Simulation summary

When C2HfN2Nb3 in P3m1 is calculated with DFT-r2SCAN, the calculated density is 9.037 g/cm3, the average nearest-neighbor distance is 2.263 Å, the cell length a is 3.100 Å, the cell parameter along the c axis is 11.24 Å and the mean Nb-site bond distance (CN = 6) is 2.275 Å. We ran DFT-PBEsol on AlLi2Pd in F-43m and found that its calculated density is 4.450 g/cm3, its average nearest-neighbor distance is 2.613 Å, its cell length a is 6.035 Å and its mean Al-site bond distance (CN = 8) is 2.613 Å. Experimentally, it has a = 6.033 Å (diffraction). We ran DFT-r2SCAN on CVZr2 in P-6m2 and found that its calculated density is 6.280 g/cm3, its average nearest-neighbor distance is 2.378 Å, its cell length a is 3.119 Å, its cell parameter along the c axis is 15.40 Å and its mean V-site bond distance (CN = 3) is 2.058 Å. We ran DFT-r2SCAN on BaMgIn2 in Fm-3m and found that its calculated density is 5.424 g/cm3, its average nearest-neighbor distance is 3.388 Å, its cell length a is 7.825 Å and its mean Ba-site bond distance (CN = 8) is 3.388 Å. We ran DFT-r2SCAN on Al6IrRhTi in P4mm and found that its calculated density is 5.297 g/cm3, its average nearest-neighbor distance is 2.546 Å, its cell length a is 4.281 Å, its cell parameter along the c axis is 8.638 Å and its mean Rh-site bond distance (CN = 10) is 2.617 Å. We ran DFT-PBEsol on Ni3Pt2 in R-3m and found that its calculated density is 14.94 g/cm3, its average nearest-neighbor distance is 2.533 Å, its cell length a is 2.649 Å, its cell parameter along the c axis is 31.07 Å and its mean Ni-site bond distance (CN = 12) is 2.599 Å. We ran DFT-r2SCAN on Ag2In2Se3Te in C2 and found that its calculated density is 5.699 g/cm3, its average nearest-neighbor distance is 2.648 Å, its cell length a is 13.56 Å, its lattice constant b is 6.208 Å, its cell parameter along the c axis is 6.277 Å and its ∠(a, c) of the conventional cell is 116.8 deg. We ran DFT-r2SCAN on AsS3ScSe in P1 and found that its calculated density is 3.250 g/cm3, its average nearest-neighbor distance is 2.248 Å, its cell length a is 5.452 Å, its lattice constant b is 5.598 Å, its cell parameter along the c axis is 6.226 Å and its mean Sc-site bond distance (CN = 4) is 2.607 Å. We ran DFT-r2SCAN on BeMg3S2Te2 in R3m and found that its calculated density is 3.292 g/cm3, its average nearest-neighbor distance is 2.411 Å, its cell length a is 4.140 Å, its cell parameter along the c axis is 40.91 Å and its mean Mg-site bond distance (CN = 4) is 2.591 Å. When YTaO4 in I-4m2 is calculated with DFT-HSE06, the calculated density is 6.314 g/cm3, the average nearest-neighbor distance is 2.008 Å, the cell length a is 3.979 Å, the cell parameter along the c axis is 11.09 Å and the mean Y-site bond distance (CN = 6) is 2.262 Å. When YTaO4 (phase not stated) is measured, the density is 7.5 g/cm³ (Nb-activated phosphor). We ran DFT-r2SCAN on InAl2GaAsSb3 in Pm and found that its calculated density is 4.871 g/cm3, its average nearest-neighbor distance is 2.592 Å, its cell length a is 7.519 Å, its lattice constant b is 4.333 Å, its cell parameter along the c axis is 7.530 Å and its ∠(a, c) of the conventional cell is 109.4 deg. We ran DFT-r2SCAN on cubic MgO4Ti2 (under uniaxial strain of +2% in the [001] direction) and found that its calculated density is 4.026 g/cm3, its average nearest-neighbor distance is 1.983 Å, its shortest bond length from O to its first coordination sphere is 1.958 Å, its distance from oxygen to the furthest atom in its first coordination sphere is 2.057 Å and its avg. transverse strain εT is -0.744 %. In the lab, unstrained MgO4Ti2 (spinel, Fd-3m) shows a density of 4.05 g/cm³ (pycnometry). When Ge2HfO8Pb in C2/m is calculated with DFT-r2SCAN, the calculated density is 8.101 g/cm3, the average nearest-neighbor distance is 1.933 Å, the cell length a is 9.339 Å, the lattice constant b is 6.174 Å, the cell parameter along the c axis is 4.686 Å and the ∠(a, c) of the conventional cell is 90.90 deg. When CuPt-ordered GaAlAs2 in R3m is calculated with DFT-r2SCAN, the calculated density is 4.485 g/cm3, the average nearest-neighbor distance is 2.455 Å, the cell length a is 4.012 Å, the cell parameter along the c axis is 19.65 Å and the minimum distance from Ga to any other atom is 2.458 Å. We ran DFT-r2SCAN on PdPtNiSi3 in R3m and found that its calculated density is 8.321 g/cm3, its average nearest-neighbor distance is 2.325 Å, its cell length a is 3.647 Å, its cell parameter along the c axis is 23.10 Å and its mean Pd-site bond distance (CN = 8) is 2.627 Å. We ran DFT-r2SCAN on CoGe2 in Pnnm and found that its calculated density is 7.553 g/cm3, its average nearest-neighbor distance is 2.363 Å, its cell length a is 5.680 Å, its lattice constant b is 5.758 Å, its cell parameter along the c axis is 2.746 Å and its minimum distance from Co to any other atom is 2.363 Å. Experimentally, CoGe2 (face-centered orthorhombic) has a density of 7.5 g/cm³. When Ca2Sb in P4/nmm is calculated with DFT-r2SCAN, the calculated density is 3.562 g/cm3, the average nearest-neighbor distance is 3.205 Å, the cell length a is 4.735 Å, the cell parameter along the c axis is 8.397 Å and the mean distance between the Ca site and its first-shell neighbors is 3.330 Å. In experiments on Ca2Sb (I4mm), the density is 3.65 g/cm³ (single crystal). We ran DFT-r2SCAN on BrCLaN2 in P21/m and found that its calculated density is 5.045 g/cm3, its average nearest-neighbor distance is 1.886 Å, its cell length a is 5.396 Å, its lattice constant b is 4.088 Å, its cell parameter along the c axis is 7.839 Å and its ∠(a, c) of the conventional cell is 99.79 deg. When Ca4NiRu3Zn2 in Cm is calculated with DFT-r2SCAN, the calculated density is 5.369 g/cm3, the average nearest-neighbor distance is 2.684 Å, the cell length a is 6.645 Å, the lattice constant b is 9.218 Å, the cell parameter along the c axis is 6.631 Å and the ∠(a, c) of the conventional cell is 96.01 deg. When Al3InP2Sb2 in Cm is calculated with DFT-HSE06, the calculated density is 4.037 g/cm3, the average nearest-neighbor distance is 2.476 Å, the cell length a is 13.90 Å, the lattice constant b is 4.160 Å, the cell parameter along the c axis is 7.247 Å and the ∠(a, c) of the conventional cell is 100.3 deg. We ran DFT-r2SCAN on Ga2Pt3Zn in P4/mmm and found that its calculated density is 14.96 g/cm3, its average nearest-neighbor distance is 2.664 Å, its cell length a is 3.222 Å, its cell parameter along the c axis is 8.449 Å and its mean Pt-site bond distance (CN = 8) is 2.678 Å. We ran DFT-r2SCAN on In2NbRh4Ta3 in Amm2 and found that its calculated density is 12.54 g/cm3, its average nearest-neighbor distance is 2.710 Å, its cell length a is 4.453 Å, its lattice constant b is 4.454 Å, its cell parameter along the c axis is 17.05 Å and its mean Ta–neighbor distance (14 nearest neighbors) is 2.959 Å. When Cd2O6PY in R-3 is calculated with DFT-HSE06, the calculated density is 6.571 g/cm3, the average nearest-neighbor distance is 1.871 Å, the cell length a is 5.387 Å, the cell parameter along the c axis is 13.29 Å and the mean P-site bond distance (CN = 6) is 1.722 Å. We ran DFT-r2SCAN on TiNi2B2 in I4/mmm and found that its calculated density is 6.623 g/cm3, its average nearest-neighbor distance is 2.022 Å, its cell length a is 3.311 Å, its cell parameter along the c axis is 8.549 Å and its mean Ti-site bond distance (CN = 16) is 2.598 Å.